Volume, by material and method

LiNdGe2 (Pnma)
- calculated, r²SCAN: 20.66 Å³/atom
- lab: 20.35 Å³/atom (200 K, diffraction)

CaCu5-type SrPt5
- calculated, HSE: 18.56 Å³/atom
- calculated, r²SCAN: 18.69 Å³/atom
- calculated, GGA-PBEsol: 18.31 Å³/atom
- calculated, GGA-PBE: 19.09 Å³/atom
- calculated, LDA: 18.03 Å³/atom
- lab: 18.35 Å³/atom (diffraction)

(NH3OH)2SiF6·2H2O (C2/c)
- calculated, r²SCAN+rVV10: 7.63 Å³/atom
- lab: 8.07 Å³/atom (diffraction)

K2Na3InO4 (Pnnm)
- calculated, r²SCAN: 16.49 Å³/atom
- lab: 16.69 Å³/atom (diffraction)